{"compound": "YCaSe2", "space_group": "P4/mmm", "method": "r2SCAN meta-GGA", "lattice constant a [Å]": 4.114, "lattice constant c [Å]": 5.829, "density [g/cm³]": 4.830, "mean distance to the nearest neighbour [Å]": 2.909}
{"compound": "YTl2BiS4", "space_group": "P2/m", "method": "r2SCAN meta-GGA", "lattice constant a [Å]": 7.077, "lattice constant b [Å]": 4.065, "lattice constant c [Å]": 7.814, "density [g/cm³]": 6.464, "mean distance to the nearest neighbour [Å]": 2.890, "β of the conventional cell [°]": 107.4}
{"compound": "ZnMo2Ti3", "space_group": "Cmmm", "method": "r2SCAN meta-GGA", "lattice constant a [Å]": 4.446, "lattice constant b [Å]": 12.97, "lattice constant c [Å]": 3.239, "density [g/cm³]": 7.126, "mean distance to the nearest neighbour [Å]": 2.674}
{"compound": "perovskite FeSrO3", "lab value": "a = 3.851 Å (cubic perovskite), density = 5.488 g/cm³ (perovskite, from unit-cell volume)", "method": "r2SCAN meta-GGA", "lattice constant a [Å]": 3.829, "density [g/cm³]": 5.665, "mean distance to the nearest neighbour [Å]": 2.073, "mean distance from Sr to its 12 nearest neighbours [Å]": 2.707}
{"compound": "GaBNAs", "space_group": "P-6m2", "system": "at 1.5 GPa", "method": "HSE06+D3", "lattice constant a [Å]": 3.259, "density [g/cm³]": 4.511, "mean distance to the nearest neighbour [Å]": 1.882, "shortest distance from As to its first shell of neighbours [Å]": 1.882, "longest distance from As to its first shell of neighbours [Å]": 1.882, "change in volume [%]": -6.632}
{"compound": "BiTeS", "space_group": "C2/m", "method": "DFT (PBEsol)", "lattice constant a [Å]": 15.14, "lattice constant b [Å]": 4.244, "lattice constant c [Å]": 5.666, "density [g/cm³]": 6.769, "mean distance to the nearest neighbour [Å]": 2.727, "β of the conventional cell [°]": 96.36}
{"compound": "Pt3Rh", "space_group": "Pmmm", "method": "r2SCAN meta-GGA", "lattice constant a [Å]": 2.766, "lattice constant b [Å]": 3.903, "lattice constant c [Å]": 5.537, "density [g/cm³]": 19.12, "mean distance to the nearest neighbour [Å]": 2.737}
{"compound": "MoNbN", "space_group": "P4/nmm", "system": "biaxially strained by +2% in the (001) plane", "lab value": "unstrained MoNbN (P4/nmm): a = 3.095, c = 7.799 Å", "method": "r2SCAN meta-GGA", "lattice constant a [Å]": 3.153, "lattice constant c [Å]": 7.710, "density [g/cm³]": 8.792, "mean distance to the nearest neighbour [Å]": 2.170, "shortest distance from N to its first shell of neighbours [Å]": 2.132, "longest distance from N to its first shell of neighbours [Å]": 2.252}